Task: estimate the GW (G0W0@PBE) result for antifluorite K2Se.
Answer: calculated energy band gap 3.73 eV

Q: What does DFT-PBE give for As2 Ga3 P1 in P3m1, no. 156?
A: The calculated energy band gap is 0.48 eV.

Experiment gives ZnS0.5Te0.5 (alloy) a band gap of 2.36 eV.
Q: What does DFT-PBEsol give for S1 Te1 Zn2 in P3m1, no. 156?
A: The calculated energy band gap is 0.23 eV.

Measurements on HfO2 (phase not stated) find a band gap of 5.65 eV (indirect).
Task: estimate the GW (G0W0@PBE) result for HfO2 in Pa-3.
Answer: calculated energy band gap 5.43 eV

Task: estimate the WC result for Ni1 Si4 Ta3 in Pm, no. 6.
Answer: calculated energy band gap 0.00 eV

Q: What does HSE06@PBE give for O2 Pb1 Sn1 in P4mm, no. 99 (-2% uniaxial strain along [001])?
A: The calculated energy band gap is 1.08 eV.

Q: What does DFT (r2SCAN) give for Al2 O6 Sr1 Ti1 in P4/mmm, no. 123 (on the lattice of SrAl2PbO6)?
A: The calculated energy band gap is 0.49 eV.

Task: estimate the HSE06@PBE result for Ba1 Ca3 O4 in C2/m, no. 12 (-2.25% biaxial strain in the (010) plane, other dimensions held).
Answer: calculated energy band gap 4.63 eV

Task: estimate the DFT-PBEsol result for Al1 As2 Bi2 Ga3 in P3m1, no. 156.
Answer: calculated energy band gap 0.00 eV

Q: What does PBE+U give for perovskite RbMnF3 (-4.5% biaxial strain in the (001) plane)?
A: The calculated energy band gap is 4.06 eV.

Task: estimate the HSE06@PBE result for In4 S3 Se1 in P3m1, no. 156.
Answer: calculated energy band gap 1.42 eV

Task: estimate the hybrid DFT (HSE06) result for ZnTlGaO4 in R3m.
Answer: calculated energy band gap 1.92 eV

Task: estimate the hybrid DFT (HSE06) result for Cl4 Ti1 in P2/c, no. 13 (on the lattice of HfCl4).
Answer: calculated energy band gap 3.70 eV

Task: estimate the HSE06@PBE result for Ga1 In3 Se4 in Cm, no. 8 (+2.4% uniaxial strain along [010]).
Answer: calculated energy band gap 0.62 eV

Task: estimate the PBE0 result for Cs1 Fe1 S2 in Immm, no. 71 (+1.5% uniaxial strain along [010]).
Answer: calculated energy band gap 3.41 eV

Task: estimate the HSE06@PBE result for Cd1 O6 Y2 Zr1 in P21/c, no. 14 (+3% uniaxial strain along [100]).
Answer: calculated energy band gap 3.27 eV

Task: estimate the hybrid DFT (HSE06) result for antifluorite Be2C.
Answer: calculated energy band gap 1.92 eV

Q: What does rVV10 give for AuScSeTe in P3m1 (at 2 GPa)?
A: The calculated energy band gap is 0.00 eV.

Task: estimate the HSE06@PBE result for Hf1 O4 Zr1 in P4/mmm, no. 123.
Answer: calculated energy band gap 5.32 eV

Measurements on GaTe0.5Se0.5 (alloy, monoclinic, C2/m) find a band gap of 1.8 eV (nanostructure, photoluminescence).
Q: What does PBEsol+D3(BJ) give for Ga2 Se1 Te1 in R3m, no. 160 (at 3 GPa) (remark: doubtful: the gap is so narrow that the bands may be crossed or inverted)?
A: The calculated energy band gap is 0.05 eV.

Task: estimate the DFT-PBE result for Al1 In2 N3 in P-3m1, no. 164 (at 4 GPa).
Answer: calculated energy band gap 1.08 eV

Task: estimate the DFT (r2SCAN) result for C4 Si3 Sn1 in P-43m, no. 215 (-1.6% uniaxial strain along [111]).
Answer: calculated energy band gap 1.99 eV

Task: estimate the rSCAN result for C1 Mo2 N3 Ti2 in P3m1, no. 156.
Answer: calculated energy band gap 0.00 eV

As measured, unstrained Se1 Zn1 (wurtzite, P63mc) has a band gap of 2.83 eV (300 K, direct).
Task: estimate the HSE06@PBE result for Se1 Zn1 in P63mc, no. 186 (on the lattice of ZnS).
Answer: calculated energy band gap 3.20 eV